MgZn5TeSSe4 [Cm] by r²SCAN -> enthalpy of formation -0.88 eV/atom
Eu4MgSe2Te3 [R3m] by PBEsol -> enthalpy of formation -1.65 eV/atom
ordered Y2Hf0.5Zr0.5Zn3 [C2/m] by HSE06 -> enthalpy of formation -0.28 eV/atom
ordered Cd0.75Zn0.25S0.5Se0.5 [P3m1] by PBEsol+D3 -> enthalpy of formation -0.62 eV/atom
TiNb2Sn [Ama2] by revTPSS (remark: doubtful: it includes the strain energy of another functional's geometry) -> enthalpy of formation -0.30 eV/atom
GaAlNSb [Pmn2_1] by PBEsol+D4 -> enthalpy of formation -0.21 eV/atom
columbite-type MgNb2O6 by PBEsol -> enthalpy of formation -2.80 eV/atom [lab value: formation enthalpy = -2576 kJ/mol, or -2.966 eV/atom (powder, DSC heat of reaction of MgO with Nb2O5)]
ordered Cs0.5Na0.5AgSe [P-3m1] by PET-OMAD-S (machine-learned potential) -> enthalpy of formation -0.62 eV/atom